First-principles data

| formula | space group | case | method | remark | theoretical band gap Eg [eV] | observed |
|---|---|---|---|---|---|---|
| Ru4Ge3Si | R3, no. 146 | +2% biaxial strain in the (0001) plane, other dimensions held | r²SCAN | - | 0.17 | - |
| AlPN2 | - | sheet, +1.6% biaxial strain in its plane | HSE06 | - | 2.42 | - |
| YSc2N3 | P-3m1, no. 164 | at 12 GPa | GGA-PBE | - | 0.00 | - |
| 4H-ZnS | P63mc | +1.2% biaxial strain in the (0001) plane | TPSS | - | 2.17 | unstrained ZnS (4H, P63mc): band gap = 3.85 eV |
| cubic ScN | - | +1.5% biaxial strain in the (001) plane | B3LYP | - | 1.36 | unstrained ScN (Fm-3m): band gap = 0.9 eV |
| ScGaN2 | P3m1 | - | GW (G0W0@PBE) | - | 2.92 | - |
| Mo2SSe3 | P3m1, no. 156 | +2% biaxial strain in the (0001) plane, other dimensions held | LDA | - | 0.42 | - |
| Al2AsSb | R3m, no. 160 | - | HSE06@PBE | - | 1.10 | - |
| Sn2SSe | Amm2 | - | GGA-PBE | doubtful | 0.37 | - |
| In3Al3N4P2 | P3m1, no. 156 | at 3 GPa | MS2 | - | 0.00 | - |
| Sn3S4Se2 | P3m1 | +3.6% biaxial strain in the (0001) plane, other dimensions held | LDA | - | 0.52 | - |
| ScYN2 | C2, no. 5 | - | r2SCANh | - | 1.03 | - |
| orthorhombic tridymite (SiO2) | C2221 | -0.75% biaxial strain in the (001) plane | HSE06@PBE | - | 7.43 | unstrained SiO2 (phase not stated): band gap = 9.0 eV (300 K) |
| SnSi7 | P-43m, no. 215 | -0.5% biaxial strain in the (001) plane | GW (G0W0@PBE) | - | 0.60 | - |
| CaSrSn2O6 | P4/mmm, no. 123 | - | MS2 | - | 1.97 | - |
| antifluorite Li2Te | Fm-3m | +2.25% uniaxial strain along [001], other dimensions held | PBEsol+D3(BJ) | - | 2.61 | - |
| In2AlN2Sb | P3m1, no. 156 | - | HSE06+D3(BJ) | - | 0.00 | - |
| In6AlAs5Sb2 | Cm, no. 8 | +1% uniaxial strain along [010] | PBE+D3 | - | 0.00 | - |
| MgZnSe2 | R3m | - | PW91 | - | 1.65 | - |
| Cd3Zn5S8 | P3m1, no. 156 | +3% uniaxial strain along [1-100], other dimensions held | GGA-PBEsol | - | 1.16 | - |
| Ti2PSn | P63/mmc | - | GGA-PBE | - | 0.00 | - |
| SnGeSi4O12 | C2 | +2% biaxial strain in the (001) plane, other dimensions held | mBJ | - | 5.69 | - |
| TaTiGeSi3 | C2 | - | r²SCAN | - | 0.00 | - |
| wurtzite LiBr | - | -1.5% uniaxial strain along [1-100] | GGA-PBEsol | - | 4.85 | unstrained LiBr (Fm-3m): band gap = 7.6 eV |
| AlN | - | +2% biaxial strain in the (0001) plane | GW (G0W0@LDA) | - | 5.45 | unstrained AlN (hexagonal, P63mc): band gap = 6.0 eV |
| W2MoS5Se | - | two-dimensional crystal | HSE06@PBE | - | 2.27 | - |
| Ge7C | P3m1, no. 156 | +0.8% biaxial strain in the (0001) plane | GGA-PBEsol | - | 0.00 | - |
| InGa2P3 | P3m1, no. 156 | - | GGA-PBEsol | - | 0.71 | - |
| IrSe2 | P42/mnm | - | GGA-PBE | - | 0.00 | IrSe2 (Pnma): band gap = 1.0 eV (powder, 300 K, optical absorption) |
| CsO3Cl | P21/m | - | HSE06@PBE | - | 7.20 | - |
| ZrTiSeS3O2 | - | two-dimensional crystal, +2% biaxial strain in its plane | HSE06 | - | 1.80 | - |
| Pb2SnTiO6 | Pmm2, no. 25 | - | r²SCAN | - | 2.36 | - |